Computed values

Q: What does LDA give for RuCuAl4 (P4/mmm, #123) (remark: doubtful: it includes the strain energy of another functional's geometry)?
A: The enthalpy of formation is -0.2 eV per atom.

Q: What does r²SCAN give for a neutral oxygen monovacancy (V_O) (4-fold site) in TiBi2FeO6 (R3, #146) (30 atoms per supercell)?
A: The net spin magnetic moment per cell is 12 μ_B and the maximum atom-resolved spin moment is 3.489 μ_B.

Q: What does SCAN give for the (10-10) surface of NaIrS2 (P-3m1) (15.7 Å film) (remark: doubtful: it includes the strain energy of another functional's geometry)?
A: The surface energy σ is 0.9 J/m2.

Task: estimate the r²SCAN result for Sc5SiS5(100) surface (C2/m, #12) (5.5 Å thick).
Answer: surface energy σ 1.7 J/m2

Task: estimate the PBEsol result for La3RhAg2In3 (P-62m, #189).
Answer: elastic stiffness c33 100.5 GPa, elastic stiffness c44 35.79 GPa, Poisson's ratio (Hill) 0.347, polycrystalline longitudinal elastic wave velocity vl 3.575 km s⁻¹, polycrystalline transverse sound velocity 1.730 km s⁻¹ and θD^el 200.4 K

Task: estimate the HSE03 result for the (10-10) surface of FePt5 (P-62m) (16.5 Å film).
Answer: electron work function 5.2 eV

Task: estimate the PBEsol result for Fe9AlGa2 (P-3m1, #164).
Answer: enthalpy of formation -0.1 eV per atom

Task: estimate the OFR2 result for HgAlSCl (P3m1, #156) (remark: doubtful).
Answer: CBM effective mass 0.43 mₑ

Task: estimate the r²SCAN result for a (100) film of CuNb2O6 (about 11 Å thick (on the ordered crystal's own axes), with Se for the outermost O).
Answer: magnetization M 0.0 μ_B/atom

Task: estimate the PBEsol result for LiMgH3 (R-3, #148).
Answer: Voigt–Reuss–Hill shear modulus 28.69 GPa, Young's modulus (Voigt–Reuss–Hill average) 68.83 GPa, elastic stiffness c11 88.94 GPa, elastic stiffness c12 29.53 GPa and elastic stiffness c13 11.40 GPa

Task: estimate the EAM (force field) result for Pt2AuCu5 (I4/mmm, #139).
Answer: volume per atom 13 Å³ per atom

Q: What does MS-B86bl give for tin incorporated on the vanadium sublattice (Sn_V) in rutile VO2 (P4_2/mnm, #136) (1/8 substitution) (remark: doubtful: it includes the strain energy of another functional's geometry)?
A: The ΔE_sub is 2.7 eV.

Q: What does PBEsol give for Sc4N2O3 (C2/m)?
A: The volume per atom is 12 Å³ per atom.

Task: estimate the DD-r²SCANH result for silicon incorporated on the tellurium sublattice (Si_Te) in TeO2 (P2_12_12_1, #19) (1/8 substitution).
Answer: calculated widest band gap in the vicinity of the Fermi level 4.853 eV and calculated highest occupied to lowest unoccupied eigenvalue gap 4.853 eV
When undoped TeO2 (amorphous) is measured, the optical gap is 3.44 eV.

Q: What does RS-DDH give for selenium incorporated on the oxygen sublattice (Se_O) in SrCu2O2 (I4_1/amd, #141) (1/20 substitution)?
A: The calculated widest band gap in the vicinity of the Fermi level is 3.335 eV and the calculated highest occupied to lowest unoccupied eigenvalue gap is 3.335 eV.
Experimentally, undoped SrCu2O2 (I41/amd) has a band gap of 3.3 eV.

Task: estimate the SevenNet-0 (machine-learned potential) result for Nb5VW4 (P4/mmm).
Answer: K0 234 GPa

Q: What does PBE0-1/3 give for ordered Sn2HgSe1.5Te1.5 (Pm, #6)?
A: The photon energy at which the absorption coefficient reaches 10 μm⁻¹ is 2.169 eV, the power reflection coefficient at 589 nm is 46.25 %, the index of refraction at 589 nm is 5.237, the optical constant k at λ = 589 nm is 0.272, the index of refraction at 193 nm is 1.181 and the optical constant k at λ = 193 nm is 2.012.

Q: What does rVV10 give for Ca2HFBrCl (I2_12_12_1, #24) (remark: doubtful)?
A: The orientationally averaged effective hole mass (harmonic average) is 1.541 mₑ.

Task: estimate the r²SCAN result for BeHgS2 (P-4m2, #115).
Answer: calculated widest band gap in the vicinity of the Fermi level 1.486 eV and calculated highest occupied to lowest unoccupied eigenvalue gap 1.486 eV

Task: estimate the HSE06 result for ordered Cs0.5K2.5H2F (C2/m, #12).
Answer: mass per unit volume 2.241 g cm⁻³, average nearest-neighbor distance 2.754 Å, a-axis length 6.952 Å, lattice constant b 12.06 Å, cell parameter along the c axis 6.935 Å and lattice parameter β (conventional cell) 109.3 °

Q: What does r²SCAN+D3(BJ) give for a neutral tellurium-on-selenium antisite defect (Te_Se) (site 1 of 3) in Cd4Hg2Se3Te3 (P3m1, #156) (36-atom cell, chemical potentials of the pure elements)?
A: The formation enthalpy is 0.3 eV.

Q: What does HSE06 give for a neutral lanthanum-on-ruthenium antisite defect (La_Ru) (site 1 of 3) in La2Ru3RhGe4 (P-4m2, #115) (30-atom cell, chemical potentials of the pure elements) (remark: doubtful: it includes the strain energy of another functional's geometry)?
A: The formation enthalpy is 3.2 eV.

Task: estimate the r²SCANh result for Cu2MnSiSe4 (I-42m, #121).
Answer: calculated widest band gap in the vicinity of the Fermi level 1.707 eV, calculated highest occupied to lowest unoccupied eigenvalue gap 1.707 eV and maximum atom-resolved spin moment 4.447 μ_B

Task: estimate the PBEsol result for Co6BSn2 (Fm-3m, #225).
Answer: volume per atom 11 Å³ per atom

Q: What does HSE06 give for a neutral silver monovacancy (V_Ag) in Ag2InNiF8 (P2/m, #10) (24-atom cell, chemical potentials of the pure elements) (remark: doubtful: it includes the strain energy of another functional's geometry)?
A: The formation enthalpy is 2.3 eV.

Task: estimate the HSE06 result for the (100) surface of CaZnAl (Imm2) (6.8 Å film).
Answer: density of states N(E) averaged over approximately EF ± 0.2 eV 0.529 states/eV per atom

Q: What does HSE06 give for BaPd2Al5(010) surface (Immm, #71) (11.0 Å thick)?
A: The electron work function is 3.4 eV.

Task: estimate the MACE-MPA-0 (machine-learned potential) result for LaZnGe (I-4m2, #119).
Answer: volume per atom 23 Å³ per atom

Q: What does PBEsol0 give for a neutral oxygen monovacancy (V_O) (site 1 of 4) in NaAuS2O8 (P2_1/c, #14) (48 atoms per supercell)?
A: The calculated widest band gap in the vicinity of the Fermi level is 3.660 eV and the calculated highest occupied to lowest unoccupied eigenvalue gap is 3.660 eV.

Task: estimate the r²SCAN result for Nb substituting for Rh in RhCo3 (Pm-3m) (1 in 8).
Answer: density of states N(E) averaged over approximately EF ± 0.4 eV 0.842 states/eV per atom, electron spin polarization in an energy window around EF -56.17 %, net spin magnetic moment per cell 52.02 μ_B and maximum atom-resolved spin moment 2.076 μ_B

Task: estimate the EV93 result for nickel incorporated on the silver sublattice (Ni_Ag) in PtAgCu2 (P4/mmm, #123) (1/8 substitution).
Answer: density of states N(E) averaged over approximately EF ± 0.4 eV 0.482 states/eV per atom

Q: What does PET-OMAD-S (machine-learned potential) give for BaScZn2(110) surface (P4/mmm, #123) (10.0 Å thick)?
A: The surface energy σ is 0.5 J/m2.